PET-OMat-S+D3(BJ) (machine-learned potential) run on Hg3SeTe2 in P3m1, No. 156 finished: volume = 33 Å³ per atom
LDA run on Si finished: volume = 20 Å³ per atom; vs experiment: volume = 20.02 Å³/atom (298 K, diffraction)
PET-MAD-S 1.6 (machine-learned potential) run on Ti5C2N3 in R-3m (remark: without LO-TO splitting) finished: highest zone-center phonon = 638 cm⁻¹
GFN1-xTB (tight binding) run on Pt finished: volume = 17 Å³ per atom; vs experiment: volume = 15.08 Å³/atom (diffraction)
r2SCAN+D4 run on fluorite-type CuAl2 in Fm-3m, No. 225, -1% biaxial strain in the (001) plane finished: density of states within about 0.2 eV of the Fermi level = 0.267 states/eV per atom, mean Fermi velocity = 11.77 10⁵ m/s, energy relative to the unstrained cell = 1.779 meV/atom, mean in-plane stress, positive in tension = -1.976 GPa
GGA-PBEsol run on Li2TaNbO6 in R3 finished: lattice constant a = 5.201 Å, lattice constant c = 14.19 Å, density = 5.753 g/cm³, mean distance to the nearest neighbour = 1.948 Å
HSE06 run on WGeSi2O8 in Pm, No. 6 finished: calculated band gap = 0.0 eV
PET-OMAD-S (machine-learned potential) run on wurtzite Si0.5Ge0.5 in P6_3mc, No. 186, -4.5% uniaxial strain along [11-20] finished: lowest optical phonon at the zone centre (negative if imaginary) = 66.49 cm⁻¹
PET-OMat-S (machine-learned potential) run on ordered AlP0.5Sb0.5 in R3m, No. 160, -2% biaxial strain in the (0001) plane finished: lowest optical phonon at the zone centre (negative if imaginary) = 69.15 cm⁻¹
vdW-DF2 run on epsilon-TiH2, +0.8% biaxial strain in the (001) plane (remark: without LO-TO splitting) finished: highest zone-center phonon = 1350 cm⁻¹
HSE06@PBE run on Hf2GeSiO8 in Cmm2, No. 35 finished: calculated band gap = 4.7 eV
PBE+D3(BJ) run on V2Sn3S8Se2 in P3m1, +3% biaxial strain in the (0001) plane finished: volume = 21 Å³ per atom
r²SCAN run on ScInN2 in P3m1, -3% biaxial strain in the (0001) plane finished: energy relative to the unstrained cell = 20.16 meV/atom, mean in-plane stress, positive in tension = -7.517 GPa
revPBE run on AlGaYN3 in Imm2, No. 44, on the lattice of InGaAlN3 finished: calculated smallest direct gap = 1.432 eV
r²SCAN run on Na3ScF2Cl4 in I4/mmm finished: volume = 30 Å³ per atom
GGA-PBEsol run on Ag, -3% uniaxial strain along [110] finished: volume = 16 Å³ per atom; vs experiment: unstrained Ag (Fm-3m): volume = 17.06 Å³/atom (diffraction)
PET-MAD-S 1.6 (machine-learned potential) run on AuBe in P213 finished: volume = 13 Å³ per atom; vs experiment: volume = 12.71 Å³/atom (diffraction)
r²SCAN run on MgNiHfO4 in P4122 finished: largest spin moment on one atom = 1.660 μB
GGA-PBEsol run on HfO2 in P4_2/nmc, No. 137 (remark: doubtful: it includes the strain energy of another functional's geometry) finished: formation energy = -3.6 eV per atom; vs experiment: HfO2 (phase not stated): formation enthalpy = -271.1 kcal/mol (298 K)
r²SCAN run on VInSr2S6 in Pmm2, No. 25 finished: volume = 25 Å³ per atom
rev-vdW-DF2 run on AlBNAs in R3m, No. 160, at 2 GPa finished: density of states within about 0.2 eV of the Fermi level = 0.147 states/eV per atom
GGA-PBEsol run on CoPdSn4 in P4/mmm finished: formation energy = -0.3 eV per atom
revPBE run on Fe6SnAs in P-6m2 finished: calculated band gap = 0.0 eV
GGA-PBE run on TaHf2GeO8 in Pmm2, No. 25 finished: density of states within about 0.4 eV of the Fermi level = 0.171 states/eV per atom